Calculated properties

Crystal; Symmetry; System; Functional; Remark; Result; observed
PbAl4; R-3m; -; DFT (PBE); -; volume 21 Å³ per atom; -
orthorhombic RuCuAl₄; Cmmm; -1% biaxial strain in the (100) plane; optB88-vdW; -; "density of states within about 0.2 eV of the Fermi level 0.371 states/eV per atom; energy relative to the unstrained cell 2.021 meV/atom; mean in-plane stress, positive in tension -2.271 GPa"; -
trigonal WReSe₃Te; P3m1; at 6 GPa; r2SCAN+D3(BJ); -; density of states within about 0.2 eV of the Fermi level 0.535 states/eV per atom; -
tetragonal NdZn₂Si₂; I4/mmm; at 4 GPa; DFT-LDA; -; "density of states within about 0.2 eV of the Fermi level 2.529 states/eV per atom; spin polarisation near the Fermi level 82.26 %; largest spin moment on one atom 3.264 μB"; -
WGe; P-6m2; -; PET-OMat-S (machine-learned potential); -; "elastic constant C44 163.9 GPa; Poisson's ratio (Hill average) 0.332; longitudinal speed of sound in a polycrystal 4.821 km/s; transverse speed of sound in a polycrystal 2.419 km/s; elastic Debye temperature 321.0 K"; -
half-Heusler TaFeSb; F4̄3m; -; DFT-LDA; -; calculated band gap 0.8 eV; band gap = 0.53 eV (room-temperature FTIR reflectance)
lithium tetrachloroaluminate; -; freestanding sheet, on the lattice of LiGaCl4; SevenNet-l3i5 (machine-learned potential); -; lowest optical phonon at the zone centre (negative if imaginary) 104.1 cm⁻¹; -
cubic rubidium hydride; Fm3̄m; on the lattice of CsH; DFT (PBEsol); -; bulk modulus 6 GPa; RbH (Fm-3m): bulk modulus = 10 GPa (powder, high-pressure X-ray diffraction)
tetragonal ordered Hf₀.₅Zr₀.₂₅Ti₀.₂₅O₂; I4̄2m; +0.8% uniaxial strain along [100]; DFT (PBE); -; "hole mass (harmonic mean over directions) 1.691 m_e; energy relative to the unstrained cell 0.355 meV/atom; uniaxial stress, positive in tension 1.543 GPa"; -
rhombohedral PbCaF₄; R3̄m; -; PET-MAD-S 1.6 (machine-learned potential); -; "shear modulus (Hill average) 29.17 GPa; Young's modulus (Hill average) 77.46 GPa; elastic constant C11 109.1 GPa; elastic constant C12 56.81 GPa; elastic constant C13 57.05 GPa; elastic constant C33 115.4 GPa"; -
monoclinic ordered Si₀.₅Sn₀.₅; Cm; -; DFT-LDA; -; density of states within about 0.2 eV of the Fermi level 0.076 states/eV per atom; -
cubic NbWCo₄; F4̄3m; -3% uniaxial strain along [001]; DFT (PBEsol); -; volume 12 Å³ per atom; -
cubic ordered Ba₀.₅Ca₀.₅TiO₃; Fm3̄m; +2.4% biaxial strain in the (001) plane; rigid-ion Morse (force field); -; "energy relative to the unstrained cell 10.15 meV/atom; mean in-plane stress, positive in tension 5.372 GPa"; -
monoclinic ordered Sn₀.₅Ge₀.₂₅Si₀.₂₅O₂; Pm; -; DFT (PBEsol); -; energy relative to the P2/m order 2.926 meV/atom; -
CaMgAsBr; Pmm2; -; DFT (PBE); -; elastic Debye temperature 157.0 K; -
rhombohedral BaSrNBr; R3m; -; DFT (PBEsol); -; calculated band gap 1.5 eV; -
monoclinic LiTaP₃O₁₀H; C2; -; revPBE; -; calculated smallest direct gap 0.358 eV; -
LaYAl2O6; Imm2; -; WC; -; volume 11 Å³ per atom; -
Mo3NbN4; Cmmm; -; DFT (PBEsol); -; density of states within about 0.2 eV of the Fermi level 0.615 states/eV per atom; -
rhombohedral ScSbSe₂Te; R3m; -; MACE-MPA-0+D3(BJ) (machine-learned potential); -; "shear modulus (Hill average) 19.93 GPa; Young's modulus (Hill average) 49.85 GPa; elastic constant C11 70.60 GPa; elastic constant C12 19.94 GPa; elastic constant C13 16.72 GPa; elastic constant C33 54.51 GPa"; -
monoclinic ordered AlAs₀.₇₅Sb₀.₂₅; Cm; -; GFN1-xTB (tight binding); without LO-TO splitting; highest zone-center phonon 367 cm⁻¹; -
trigonal Cu₂ScGaO₄; P3̄m1; -; RPBE; -; electron effective mass 0.45 electron masses; -
rhombohedral zinc metagermanate; R3m; -; DFT (PBEsol); -; calculated band gap 0.0 eV; -
InGaB2N4; P-42m; -; DFT (PBE); -; electron effective mass 0.26 electron masses; -
4H-ZnS; P63mc; +1.6% biaxial strain in the (0001) plane; DFT-LDA; -; calculated band gap 1.9 eV; unstrained ZnS (4H, P63mc): band gap = 3.85 eV
ceria (CeO₂); -; +4.5% uniaxial strain along [111], other dimensions held; hybrid DFT (HSE06); -; calculated band gap 3.3 eV; unstrained CeO2 (Fm-3m): band gap = 3.2 eV (bulk)
cubic Fe₂Zn₂OF₆; Fd3̄m; -; DFT (r2SCAN); -; largest spin moment on one atom 3.710 μB; -
orthorhombic titanium monoboride; Pnma; +0.8% biaxial strain in the (001) plane; optB88-vdW; -; density of states within about 0.2 eV of the Fermi level 0.505 states/eV per atom; -
tetragonal Hf₂Ta₅C₇; I4/mmm; +1% uniaxial strain along [110]; SevenNet-0 (machine-learned potential); -; volume 12 Å³ per atom; -
tetragonal ordered Mo₀.₅W₀.₅O₃; P4mm; -1.2% biaxial strain in the (110) plane; HSE06@PBE; doubtful: the cells may differ in a second way, such as a distortion that only some of them made, so their differences needn't come from the stated change; calculated band gap 1.5 eV; -
rhombohedral ordered In₀.₅Ga₀.₅N; R3̄m; at 4 GPa; HSE06@PBE; -; calculated band gap 1.7 eV; In0.5Ga0.5N (alloy, wurtzite, P63mc): band gap = 1.75 eV (film, 295 K, optical absorption)
marcasite-type RuAs2; Pnnm; -; DFT (PBEsol); -; calculated smallest direct gap 0.798 eV; -